First-principles data

r²SCAN run on CuMn4S8 [#148] finished: total magnetic moment per atom = 0.69 Bohr magnetons per atom
PBEsol run on ZrCuSiAs [#129] finished: ΔEf = -0.69 eV/atom
r²SCAN run on Ti6Hg2B [#164] finished: mass per unit volume = 7.70 g/cm³, formation energy ΔEcp relative to the most competing phases = 102 meV/atom, cohesive energy (E_coh) = 4.11 eV/atom, DOS at the Fermi level = 0.61 per eV per atom
PBE run on Ba2Ca4Br9Cl3 [Pm] finished: ΔEf = -2.21 eV/atom
HSEsol run on CaP [#189] finished: volume per atom = 23.5 A^3/atom
r²SCAN run on Sc3Ru2Cu3Zn4 [#123], no spin finished: calculated band gap = 0.00 eV
r²SCAN run on BaMg2Bi2 [#164] finished: mass per unit volume = 5.85 g/cm³, cohesive energy (E_coh) = 2.80 eV/atom; vs observed: density 5.95 g/cm³ (Al2CaSi2 type, X-ray density)
r2SCAN+rVV10 run on BaSrAuBi [#216] finished: total magnetic moment per atom = 0.00 Bohr magnetons per atom
r2SCAN+rVV10 run on Sc3US4 [#166] finished: volume per atom = 18.4 A^3/atom
r2SCAN+rVV10 run on Cu3Ni2S12 [P2/m] (remark: the magnetic order is undecided) finished: total magnetic moment per atom = 0.10 Bohr magnetons per atom
r²SCAN run on MgBeGa2Te5 [#1] finished: mass per unit volume = 4.95 g/cm³, formation energy ΔEcp relative to the most competing phases = 27 meV/atom, cohesive energy (E_coh) = 3.05 eV/atom
r2SCAN+U run on KTi2F6 [#225] finished: mass per unit volume = 3.03 g/cm³, formation energy ΔEcp relative to the most competing phases = 44 meV/atom
HSEsol run on Fr2HfCl6 [#162] finished: calculated direct band gap = 5.57 eV, mass per unit volume = 4.02 g/cm³, formation energy ΔEcp relative to the most competing phases = 99 meV/atom
r2SCAN+U run on Al3CrO6 [#155] finished: ΔEf = -3.13 eV/atom
PBE run on spinel ZnRh2O4 finished: total magnetic moment per atom = 0.00 Bohr magnetons per atom
r²SCAN run on TiAuIn [#194], no spin finished: ΔEf = -0.31 eV/atom
r²SCAN run on CsUF7 [#59] finished: total magnetic moment per atom = 0.00 Bohr magnetons per atom
PBE run on FeB-type ZrGe finished: ΔEf = -0.81 eV/atom
r2SCAN+rVV10 run on CdTcBr6 [P312] finished: max. atomic moment = 2.17 μ_B, μ_0M_s = 0.00 T, min(E_non-FM) − EFM = -18 meV per magnetic atom
DFT (HSE06) run on rutile MnF2 [P42/mnm], start: HSE06 finished: HSE06 starting-point band gap for G0W0 = 4.77 eV
r²SCAN run on CoBe4C [#63] finished: volume per atom = 7.6 A^3/atom
r2SCAN+rVV10 run on KNaAu2O4 [#47] finished: total magnetic moment per atom = 0.00 Bohr magnetons per atom
r²SCAN run on Zn4B6O13 [#217] finished: volume per atom = 9.0 A^3/atom; vs observed: volume 9.09 Å³/atom (diffraction)
r²SCAN run on AuPb2 [I4/mcm] finished: ΔEf = -0.08 eV/atom; vs observed: formation enthalpy -0.0217 eV/atom (298 K)